Simulation summary

Crystal; Symmetry; System; Method; Volume [A^3/atom]; experiment
ordered In0.25Al0.75P0.75As0.25; Pmm2, no. 25; under 3 GPa; GGA-PBEsol; 21.4; -
B35 FeGe; -; biaxially strained by +1.5% in the (10-10) plane; GGA-PBEsol; 14.0; unstrained FeGe (P213): volume = 12.89 Å³/atom (diffraction)
PbSeS; Pmn21; -; GGA-PBEsol; 29.0; -
Ga2Mg; P6/mmm, no. 191; -; LAK; 18.5; Ga2Mg (P63/mmc): volume = 19.01 Å³/atom (diffraction)
ordered PbSe0.5Te0.5; R-3m, no. 166; biaxially strained by +3% in the (0001) plane; GFN1-xTB (tight binding); 28.4; -
ZnAu2GeTe4; I-4, no. 82; -; HSE06 hybrid DFT; 29.9; -
AuLaO2; R-3m, no. 166; -; r2SCAN meta-GGA; 19.4; -
BeSiP2; Pna21, no. 33; -; HISS; 16.5; -
PdTa3; Pm-3n, no. 223; -; vdW-DF-C09; 16.9; -
MgO; -; -; GGA-PBEsol; 9.4; volume = 9.35 Å³/atom (300 K, diffraction)
PtIn2; Fm-3m; +2.25% uniaxial strain along [110]; HSE06 hybrid DFT; 22.1; unstrained PtIn2 (Fm-3m): volume = 21.48 Å³/atom (diffraction)
B1 AlN; -; biaxially strained by -0.5% in the (001) plane; WC; 8.3; unstrained AlN (P63mc): volume = 10.43 Å³/atom (diffraction)
La3Zn3Si2Ge; R32; -; GGA-PBEsol; 22.0; -
Ge3S2Se; Immm; -; optB88-vdW; 22.0; -
Al2Ga3InN6; C222, no. 21; -; r2SCAN meta-GGA; 11.7; -
Cd3Zn2Se4Te; Cm; at 2 GPa; PET-MAD-S 1.6 (machine-learned potential); 26.4; -
AlCrH6; R-3, no. 148; -; r2SCAN meta-GGA; 8.4; -
Mg2LuNbO6; R3; -; r2SCAN meta-GGA; 11.4; -
In2ZnLaAg; I-4m2, no. 119; -; GGA-PBEsol; 23.2; -
L12 Rh3Nb; -; biaxially strained by +1.5% in the (110) plane; HSE12; 14.4; unstrained Rh3Nb (Pm-3m): volume = 14.34 Å³/atom (diffraction)
Au3Sr2Ge; R-3m, no. 166; -; HSE06 hybrid DFT; 22.9; -
Al4In3P4As3; R3m, no. 160; under 4 GPa; optB88-vdW; 23.0; -
SrLu2O4; Cmcm; -; GGA-PBEsol; 13.9; -
ZnCoLa; P-6m2, no. 187; -; GGA-PBEsol; 19.8; -